Crystal	Space group	Functional	Remark	Cell volume per atom [Å^3/atom]	measured
TlAsSe2	P21/c, monoclinic	LAK	it relaxed far from the starting structure	32.1	volume = 27.29 Å³/atom (293 K, diffraction)
Tl2Hg3S4	C2/c, monoclinic	optB88-vdW	-	26.9	volume = 25.07 Å³/atom (293 K, diffraction)
PdTe2	P-3m1	revPBE	-	25.9	volume = 23.90 Å³/atom (113 K, diffraction)
monoclinic NiP2	C2/c, monoclinic	PBE0	-	14.7	volume = 14.50 Å³/atom (diffraction)
ε-FeSi	P213	PET-OMATPES (a learned potential that was trained on r2SCAN), at its own relaxed structure and not DFT's	-	10.7	-
ordered scheelite-type Bi3FeMo2O12	-	r2SCAN+D3	D3 may have made this false	13.6	-
BaSnS2	P21/c	HSEsol	-	28.2	volume = 28.57 Å³/atom (diffraction)
monoclinic TlGaSe2	C2/c	rVV10	it relaxed far from the starting structure	29.0	volume = 28.00 Å³/atom (diffraction)